When hcp cadmium [#194] is calculated with MS2, Reuss's bound, as under hydrostatic pressure, the bulk modulus K is 52 GPa. In experiments on it, the bulk modulus is 46.7 GPa (298 K, isothermal).

We ran RPA on cubic barium stannate [#221] (on the r2SCAN structure) and found that its bulk modulus K is 166 GPa. Experimentally, it has a bulk modulus of 145.87 GPa (ceramic, 298 K, 95% dense, derived from measured E and G).

We ran r2SCAN+rVV10 on spinel nickel chromite [#227] and found that its bulk modulus K is 192 GPa. As measured, NiCr2O4 (I41/amd) has a bulk modulus of 183 GPa (powder, 300 K, synchrotron XRD in helium-loaded diamond-anvil cell).

When cobalt disulfide [#205] is calculated with PBE0, the bulk modulus K is 85 GPa. Experimentally, CoS2 (Pa-3) has a bulk modulus of 94 GPa (X-ray diffraction in a diamond anvil cell).

We ran DFT (LDA) on rhodium triarsenide [#204] and found that its bulk modulus K is 139 GPa. As measured, it has a bulk modulus of 130 GPa (skutterudite).

When Lu2O3 [Ia-3] is calculated with DFT (LDA), the bulk modulus K is 174 GPa. Measurements on it find a bulk modulus of 139 GPa (293 K).

We ran r2SCAN+D4 on α-strontium phosphate and found that its bulk modulus K is 100 GPa. Experiment gives it a bulk modulus of 89.5 GPa (powder, room-temperature synchrotron XRD in multianvil press to 20 GPa).

When rock-salt chromium nitride [#225] is calculated with RPBE, the bulk modulus K is 232 GPa. As measured, it has a bulk modulus of 257 GPa (powder, 300 K, synchrotron X-ray diffraction in a large-volume press).

When chalcopyrite copper indium telluride is calculated with RPBE, the bulk modulus K is 37 GPa. In experiments on it, the bulk modulus is 45 GPa (at room temperature).

When diamond cubic Si [Fd-3m] is calculated with PBE0, the bulk modulus K is 99 GPa. Experimentally, it has a bulk modulus of 100 GPa (single crystal, 298 K, from single-crystal elastic constants).

When karrooite (magnesium dititanate) [#63] (on the r2SCAN structure) is calculated with AFQMC, under hydrostatic pressure (remark: in a supercell of 16 atoms, carried to the infinite crystal by the RPA), the bulk modulus K is 182 GPa. When it is measured, the bulk modulus is 165 GPa (karrooite, pseudobrookite type, ordered cations, isothermal, K' fixed at 4, high-pressure X-ray diffraction).

When titanium(III) oxychloride [#59] is calculated with r2SCAN+U+rVV10, Reuss's bound, as under hydrostatic pressure, the bulk modulus K is 30 GPa. Experimentally, it has a bulk modulus of 31 GPa (orthorhombic layered oxyhalide, ambient-pressure phase, 300 K, synchrotron x-ray powder diffraction).

We ran HSE06+D3 on mullite-type Bi2Ga4O9 and found that its bulk modulus K is 106 GPa. In the lab, it shows a bulk modulus of 102 GPa (synchrotron powder XRD in diamond anvil cell).

When lutetium nickel borocarbide [#139] is calculated with HSEsol, the bulk modulus K is 212 GPa.

When tetragonal zircon bismuth vanadate is calculated with r2SCAN+D4, the bulk modulus K is 128 GPa. When BiVO4 (C2/c) is measured, the bulk modulus is 150 GPa.

When beta-potassium sulfate is calculated with r2SCANh, the bulk modulus K is 35 GPa.

When α-lithium iridate [#12] is calculated with PBEsol, Reuss's bound at 300 K, on the crystal relaxed again in that, the bulk modulus K is 105 GPa. Experimentally, Li2IrO3 (C2/m) has a bulk modulus of 106 GPa (single crystal, synchrotron single-crystal XRD to 3.8 GPa).

We ran revPBE+D3 on Si2ON2 [Cmc21] and found that its bulk modulus K is 96 GPa.

We ran RPBE, Reuss's bound, as under hydrostatic pressure on O'3-sodium nickel oxide and found that its bulk modulus K is 83 GPa. Measurements on it find a bulk modulus of 119.6 GPa (monoclinic Jahn-Teller distorted layered, 290 K, high-pressure neutron powder diffraction).

When half-Heusler hafnium nickel tin [#216] is calculated with optB88-vdW, the bulk modulus K is 130 GPa.

We ran LAK on orthorhombic perovskite neodymium scandate and found that its bulk modulus K is 170 GPa.

When calcite calcium carbonate is calculated with SCAN, Reuss's bound, as under hydrostatic pressure, the bulk modulus K is 81 GPa. In experiments on it, the bulk modulus is 71 GPa (calcite).

We ran r2SCAN+D3 on layered perovskite Sr2RuO4 [I4/mmm] and found that its bulk modulus K is 151 GPa.

When thallium arsenic selenide [#160] is calculated with DFT (r2SCAN), the bulk modulus K is 18 GPa.

When AlB2-type zirconium diboride [#191] is calculated with r2SCAN+D4, the bulk modulus K is 247 GPa. In the lab, it shows a bulk modulus of 240.1 GPa (single crystal, 300 K, rectangular parallelepiped resonance).

We ran BEEF-vdW on antiferroelectric orthorhombic lead hafnate and found that its bulk modulus K is 122 GPa. Experimentally, PbHfO3 (Pbam) has a bulk modulus of 142 GPa (orthorhombic perovskite).

When NbN [Fm-3m] is calculated with optB88-vdW, the bulk modulus K is 311 GPa. Experiment gives it a bulk modulus of 319 GPa (on a polycrystal).

When AlB2-type VB2 [P6/mmm] is calculated with BLYP, the bulk modulus K is 260 GPa. Experimentally, it has a bulk modulus of 322 GPa.

We ran revPBE on wurtzite AlN [P63mc] and found that its bulk modulus K is 187 GPa. In experiments on AlN (P63mc), the bulk modulus is 210 GPa (wurtzite, 300 K, adiabatic, derived from single-crystal stiffnesses).

When Li [Im-3m] is calculated with PET-OMAD, Reuss's bound at 300 K, on a structure that the potential relaxed and DFT didn't, the bulk modulus K is 12 GPa. As measured, it has a bulk modulus of 11.5 GPa (compressibility).

We ran PET-OMAD, Reuss's bound at 300 K, on a structure that the potential relaxed and DFT didn't on dolomite (calcium magnesium carbonate) and found that its bulk modulus K is 87 GPa. In the lab, it shows a bulk modulus of 94 GPa (single crystal, single-crystal X-ray compression).

When titanium tin carbide MAX phase is calculated with DFT (PBE), the bulk modulus K is 135 GPa. In the lab, it shows a bulk modulus of 152 GPa (211 MAX phase, hexagonal, powder, 300 K, high-pressure synchrotron XRD in DAC).